{"formula": "Cu4InLa2Zn3", "sg": "P-4m2, tetragonal", "case": "neutral point defect V_Cu (site 3 of 3), 30-atom supercell, referenced to the pure elements", "xc": "BEEF-vdW", "remark": "doubtful: it includes the strain energy of another functional's geometry", "formation energy [eV]": -0.09}
{"formula": "Ag2Ca", "sg": "C2/c, monoclinic", "xc": "PBEsol", "volume [Å³/atom]": 22.3, "observed": "Ag2Ca (Imma): volume 23.05 Å³/atom (diffraction)"}